## InSbTe2 (C2/m)
HSE06 hybrid DFT results
volume: 32.2 Å3/atom

## Cr2Mo6Ti3Zr (R3m), keeping the Hf3ZrMo6Cr2 lattice
DFT-LDA results
density of states within about 0.4 eV of the Fermi energy: 0.796 states/eV per atom

## indium(III) nitride (InN) (F-43m), uniaxial [111] strain of +2.4%
GFN1-xTB (tight binding) results
volume: 17.6 Å3/atom
experiment: unstrained InN (P63mc): volume 15.39 Å³/atom (diffraction)

## SnCuRhTi (F-43m)
optB88-vdW results
volume: 15.9 Å3/atom